SnSc₂BaO₆ [R32] | DFT (PBE) | density 5.293 g/cm³ | mean distance to the nearest neighbour 2.066 Å | lattice constant a 5.732 Å | lattice constant c 14.62 Å | mean distance from the Sn site to its 3 nearest neighbours 2.006 Å
fcc Ti | MACE-MPA-0 (machine-learned potential) | volume 17.4 Å³/atom [experiment: Ti (P63/mmc): volume = 17.64 Å³/atom (diffraction)]
CuLiRbBr₄ [I4̄m2] | DFT (PBE) | density of states within about 0.2 eV of the Fermi level 0.402 states/eV per atom
NiCoRuHf [F4̄3m], constrained to the TiRuCoNi lattice | DFT (PBEsol) | magnetic moment 0.64 μB/atom
PdTe₂ [P3̄m1], at p = 8 GPa | DFT-LDA | density of states within about 0.2 eV of the Fermi level 0.454 states/eV per atom | mean Fermi velocity 7.180 10⁵ m/s
PbSe, freestanding sheet, +1% in-plane uniaxial strain perpendicular to the shortest lattice vector | DFT-LDA | electron affinity 3.56 eV
hexagonal La₂O₂S, +2.4% biaxial strain in (112̄0), no Poisson relaxation | DFT (PBEsol) | mean distance to the nearest neighbour 2.549 Å | shortest distance from S to its first shell of neighbours 3.063 Å | longest distance from S to its first shell of neighbours 3.096 Å
PdPt₇GeSi₇ [Pm], uniaxial ε_[001] = +1.5%, ε_⊥ = 0 | rev-vdW-DF2 | density of states within about 0.4 eV of the Fermi level 0.286 states/eV per atom
ordered Si₀.₅Ge₀.₅ [P2₁/m], under biaxial strain of +1.2% in the (001) plane | DFT (PBE) | longest distance from Si to its first shell of neighbours 2.453 Å | strain normal to the (001) plane -0.500 %
Sn₂Sc [I4₁/amd] | revPBE | density of states within about 0.4 eV of the Fermi level 0.496 states/eV per atom
MoWS₂Se₂ [P3m1], +1% biaxial strain in (0001), no Poisson relaxation | GLLB-SC (remark: doubtful: the k-points may have missed a band edge, or a crossing of bands) | electron effective mass 0.57 m_e
Li₄RbCsI₆ [C2/m] | DFT (PBE) | computed smallest direct gap 3.626 eV